NH4B5O6(OH)4·2H2O (Aea2): calculated and measured properties

Volume. Calculations give 9.15 Å³/atom with r2SCAN+rVV10. In the lab it is 9.50 Å³/atom (93 K, diffraction).

Density. Calculations give 1.65 g/cm³ with r2SCAN+rVV10. Experiment gives 1.58 g/cm³ (298 K), 1.567 g/cm³ and 1.565 g/cm³.